Computed values

[r2SCAN] CaYOF3 (space group P4/nmm): electronic contribution to the dielectric constant from r2SCAN = 2.69
[r²SCAN+rVV10] FeB-type YPt: magnetic moment = 0.0 μB per atom
[DD-RSH-CAM] Pb2HfO6 (space group P4_2/mnm): bandgap calculated with the DD-RSH-CAM functional = 3.27 eV
[r2SCAN] RbSrPd4 (space group F-43m), species: H2: energy released on H2 uptake = 1.43 eV per molecule, H2 uptake by weight in the first reaction step = 0.05 %
[r²SCAN+rVV10] Ag2ZnBr4 (space group Fd-3m): magnetic moment = 0.0 μB per atom
[r2SCAN] ErCr4Ga4Al4 (space group I4/mmm): crystal density = 6.13 g cm⁻³, formation energy with respect to competing phases = 32 meV/atom, electronic density of states at the Fermi level N(EF) = 0.26 per eV per atom
[our DFT code (LDA, rigid bands)] Br|Si3|CN at +1% strain with 24×10¹² electrons per cm²: energy-gap Stark shift = 19 meV, gate electrode voltage = 1.35 V, capacitance equivalent thickness = 1.45 nm
[HSE06] SrOsO5 (space group P2_12_12_1): calculated minimum vertical gap between the valence and conduction bands = 2.95 eV
[VASP (PBEsol with hybrid band edges)] Si:B ([B] = 10^18.9 cm⁻³) grown at 1200 °C: log10 of the free hole concentration p in cm⁻³ = 18.90, log₁₀ of the charge carried by compensating defects in e per cm³ = 13, chemical potential excess over saturation = -0.466 eV
[PBEsol interface lineup with HSE06 oxide band edges] TiC on 1.2 nm HfO2 and 0.4 nm SiO2, oxygen plane with 3 C, contact plane with 4 Ta: effective workfunction = 4.43 eV
[our DFT code (PBE, 216 sites) and PyCCE] NV defect (q = −1) in (+0.8, +0.8, 0)%-strained diamond with Si in each of three side positions (0.7% of C as C-13, 10% of Si as Si-29): number of nuclear quantum memories per colour centre = 0.480, spin dephasing time T2* = 2.61 µs, T2,echo = 1.41 ms
[r2SCAN] TbCo2Si2 (space group I4/mmm): mean atomic volume = 14 A^3/atom; vs experiment: volume = 14.82 Å³/atom (diffraction)
[VASP (mBJ)] AlGa3P4 region 2.5 µm thick with a doping level of 8 × 10¹⁵ cm⁻³: VBR = 125 V, electron vd at breakdown = 0.623 10⁷ cm/s
[r²SCAN+rVV10] TlPb2Cl7 (100) (space group C2/m): surface energy = 0.2 J/m²
[VASP (PBEsol with hybrid band edges)] WS2:Ta ([Ta] = 10^19 cm⁻³, growth temperature 900 °C, anion share 0.5) (remark: in holes, at the solubility limit): base-10 logarithm of the doping limit per cm³ = 19.92
[learned potential, on a structure that it relaxed and DFT didn't] Rh3Se8 (10-11) (space group R-3): adsorption energy of atomic hydrogen with the structure optimized and evaluated by a machine-learning potential = -0.40 eV, adsorption energy of atomic sulfur with the structure optimized and evaluated by a machine-learning potential = -0.14 eV, hydrogen adsorption energy minus sulfur adsorption energy with structures relaxed and evaluated by a machine-learning potential = -0.26 eV
[r²SCAN+rVV10] PbThI6 (space group P-31c): crystal density = 5.62 g cm⁻³, formation energy with respect to competing phases = 39 meV/atom, cohesive energy of the solid = 3.38 eV per atom
[r²SCAN+rVV10] ZrAsSe (space group P4/nmm): mean atomic volume = 20 A^3/atom
[our DFT code (r²SCAN)] HfN/HfO2(2.4 nm)/SiO2(0.5 nm) MOS structure whose oxygen plane contains 2 N: threshold gate voltage = -0.188 V, log₁₀(J_gate) = -3.15 A/cm², 2D carrier density in the channel = 15.4 10¹²/cm², effective workfunction = 4.01 eV
[r2SCAN] U2Nb2O11 (space group C2/m): magnetic moment = 0.0 μB per atom
[r2SCAN] Ba2PtAg (space group Pmn21): E_form = -0.6 eV per atom
[r2SCAN] CeBe2N2 (space group I4/mmm): mean atomic volume = 10 A^3/atom
[PBE] Ba3Cu2Au2 (space group Immm): crystal density = 7.20 g cm⁻³, formation energy with respect to competing phases = 20 meV/atom, cohesive energy of the solid = 3.12 eV per atom, electronic density of states at the Fermi level N(EF) = 0.65 per eV per atom
[r²SCAN+rVV10] CuTe2I (space group P2_1/c): magnetic moment = 0.0 μB per atom
[PBE] BaAl4 (112) (space group I4/mmm): workfunction = 3.6 eV
[r2SCAN] hexagonal Y2O3 (space group P-3m1): E_form = -3.8 eV per atom; vs experiment: Y2O3 (cubic, Ia-3): formation enthalpy = -1905 kJ/mol (298 K)
[HSE06 defect energies in mass-action equilibrium] CuScO2:Mg (N_Mg = 10^20.2 cm⁻³, T_growth = 1100 °C, anion share = 0.7, Cu share = 0.5): log10 of the free hole concentration p in cm⁻³ = 19.30, log₁₀ of the charge carried by compensating defects in e per cm³ = 17.8, chemical potential excess over saturation = 0.0591 eV
[PBE] BaSi (space group I4_1/amd): magnetic moment = 0.0 μB per atom
[VASP (PBEsol with hybrid band edges)] SiGe alloy (Ge fraction: 5%, dopant: Ga, doping level: 10^20/cm³, growth temperature: 700 °C): log10 of the free hole concentration p in cm⁻³ = 20.00, log₁₀ of the charge carried by compensating defects in e per cm³ = 17.12, log₁₀ of the solubility C_sol in cm⁻³ = 19.01, chemical potential excess over saturation = 0.398 eV
[r²SCAN+rVV10] BaAlGeH (space group P3m1): crystal density = 4.65 g cm⁻³, formation energy with respect to competing phases = -94 meV/atom, cohesive energy of the solid = 3.75 eV per atom
[r2SCAN] Li2GeF6 (space group P4_2/mnm): E_form = -3.0 eV per atom
[VASP (HSE06 single points, Freysoldt)] 3-fold VO beside the dopant in Sn-doped polar HfO2 with Δμ(O) = −2 eV (remark: Fermi level 2 eV below the conduction edge): defect formation energy (DFE) = 2.64 eV